Calculated properties

Calculations on Nb₃W₂Mo₂ (Fmm2) with DFT (r2SCAN) yield a D(E) averaged from about 0.2 eV below to about 0.2 eV above EF of 0.644 states/eV per atom.

Calculations on an ultrathin sheet of NiClI (+0.5% in-plane biaxial strain) with SevenNet-0 (machine-learned potential) yield an energy relative to the unstrained structure of 0.368 meV per atom and a mean in-plane 2D stress (positive = tensile) of 0.293 N/m.

With DFT-PBE, we obtain for Si₂CSn (Pmm2) an a of 3.248 Å, a b of 3.952 Å, a c-axis length of 5.522 Å, a ρ of 4.379 g/cm3, an avg. NN distance rNN of 2.114 Å and a shortest C nearest-neighbour distance of 1.916 Å.

With PET-OMAD-S (machine-learned potential), we obtain for HfWO5 (I4mm) an average volume per atom of 19.2 A^3/atom.

Calculations on Nb₈C₃N₅ (Pmmm) with PET-MAD-S 1.6 (machine-learned potential) yield a polycrystalline shear modulus in the Voigt-Reuss-Hill approximation of 113.8 GPa and a Young's modulus E in the Hill approximation of 298.0 GPa.

Calculations on FeCo₉ (P6̄m2) (external pressure of 3 GPa) with EAM (force field) yield an average volume per atom of 11.0 A^3/atom.

Calculations on NiFe (Pmmn) (under biaxial strain of +2% in the (001) plane, other dimensions fixed) with DFT-PBEsol yield an avg. NN distance rNN of 2.467 Å, a shortest Fe nearest-neighbour distance of 2.467 Å and a first-shell Fe bond distance (max.) of 2.577 Å.

Calculations on Ga4TeSe2S (P3m1) (P3m1 order with 12% unlike pairs) with PBE+D4 (remark: doubtful: it includes the strain energy of another functional's geometry) yield an E_f of -0.49 eV atom⁻¹.

With DFT-PBE, we obtain for BaCo2AsPO8 (R3) a net magnetic moment μ of 0.46 Bohr magnetons per atom.

With DFT-PBEsol, we obtain for LaRu₄P₁₂ (Im3̄) (-1.5% biaxial strain parallel to (001)) an average volume per atom of 15.0 A^3/atom.

With DFT (r2SCAN), we obtain for ordered Hf₀.₂₅Ti₀.₇₅O₂ (Immm) (+3.6% biaxial strain parallel to (001)) a first-shell Ti bond distance (max.) of 2.060 Å and a (001) out-of-plane strain of -1.182 %.

Calculations on Hf₂SiGeO₈ (I4̄) with MACE-MPA-0+D3(BJ) (machine-learned potential) yield an average volume per atom of 10.1 A^3/atom.

Calculations on La₂Y₂N₃F₃ (Pm) with DFT-PBE yield an E_f of -2.47 eV atom⁻¹.

With DFT-PBE, we obtain for fluorite-type MgF₂ an average volume per atom of 10.4 A^3/atom. In experiments on MgF2 (P42/mnm), the volume is 10.73 Å³/atom (diffraction).

With LDA+SOC, we obtain for Sr₂Ti₂P₂OF₂ (I4/mmm) a D(E) averaged from about 0.2 eV below to about 0.2 eV above EF of 0.436 states/eV per atom.

Calculations on Fe2Ni (I4/mmm) with DFT-PBEsol yield a D(E) averaged from about 0.2 eV below to about 0.2 eV above EF of 0.790 states/eV per atom, an average band velocity magnitude at EF of 3.602 10⁵ m/s, a spin polarization P close to the Fermi level of -13.80 % and a largest on-site spin moment of 2.383 μ_B.

With DFT (r2SCAN), we obtain for an ultrathin sheet of TlBr a conduction band minimum below the vacuum level of 2.29 eV.

Calculations on NaMgGaO3 (C2/c) with DFT-PBEsol yield an E_f of -1.93 eV atom⁻¹.

With DFT (r2SCAN), we obtain for Na₃AlP₂ (C2/c) (-3% biaxial strain parallel to (001)) a first-shell Al bond distance (max.) of 2.399 Å and a (001) out-of-plane strain of 2.235 %.

Calculations on Ru₂CuNi (Pmmm) (+3% biaxial strain parallel to (001)) with PW91 yield a D(E) averaged from about 0.2 eV below to about 0.2 eV above EF of 1.092 states/eV per atom and an average band velocity magnitude at EF of 3.466 10⁵ m/s.

Calculations on Fe₂Co₃Pd₃ (Fmmm) with DFT-PBEsol yield an average volume per atom of 12.4 A^3/atom.

With DFT (LDA), we obtain for LiLaRu2O6 (P4/mmm) a D(E) averaged from about 0.2 eV below to about 0.2 eV above EF of 0.743 states/eV per atom and a largest on-site spin moment of 0.002 μ_B.

Calculations on HfZrSnGeO₈ (Pm) (-1.5% strain applied along the [001] axis) with GW (G₀W₀@PBEsol) yield a calculated band gap of 3.85 eV.

Calculations on GeHf₅N₈ (F4̄3m) with DFT (r2SCAN) (remark: doubtful: it includes the strain energy of another functional's geometry) yield an E_f of -1.52 eV atom⁻¹.

Calculations on MoBr6 (Im-3m) with rev-vdW-DF2 yield an average volume per atom of 40.5 A^3/atom.

Calculations on In₂GaAlP₄ (Cm) with HSE06@PBE yield a calculated band gap of 1.97 eV. As measured, Al0.25Ga0.25In0.5P (alloy, F-43m) has a band gap of 2.25 eV (disordered alloy, at direct-indirect crossover composition).

With PET-OMat-S (machine-learned potential), we obtain for In₃V₃N₈ (P6̄) a lowest zone-centre optic mode frequency (negative when imaginary) of -151.6 cm⁻¹.

With rigid-ion Morse (force field), we obtain for TiO₂ (P3₁21) an average volume per atom of 19.2 A^3/atom. In experiments on TiO2 (P42/mnm), the volume is 10.39 Å³/atom (300 K, diffraction).

With DFT-PBE, we obtain for zinc-blende InP (F-43m) (+1% biaxial strain in the (001) plane) a ρ of 4.530 g/cm3, an avg. NN distance rNN of 2.589 Å, a shortest P nearest-neighbour distance of 2.589 Å, a first-shell P bond distance (max.) of 2.589 Å and a (001) out-of-plane strain of -1.060 %. In the lab, unstrained InP (F-43m) shows a density of 4.78 g/cm³ (single crystal, 298 K).

With DFT-PBEsol, we obtain for BaLu2Ta (P-6m2) a D(E) averaged from about 0.2 eV below to about 0.2 eV above EF of 1.270 states/eV per atom and an average band velocity magnitude at EF of 2.681 10⁵ m/s.

Calculations on InGaTe₃ (P6₃/mmc) with PBE+D3(BJ) yield an average volume per atom of 32.1 A^3/atom.

Calculations on YF₃ (Fm3̄m) with PET-MAD-S 1.6 (machine-learned potential) yield an average volume per atom of 10.5 A^3/atom. Experimentally, YF3 (Pnma) has a volume of 11.96 Å³/atom (diffraction).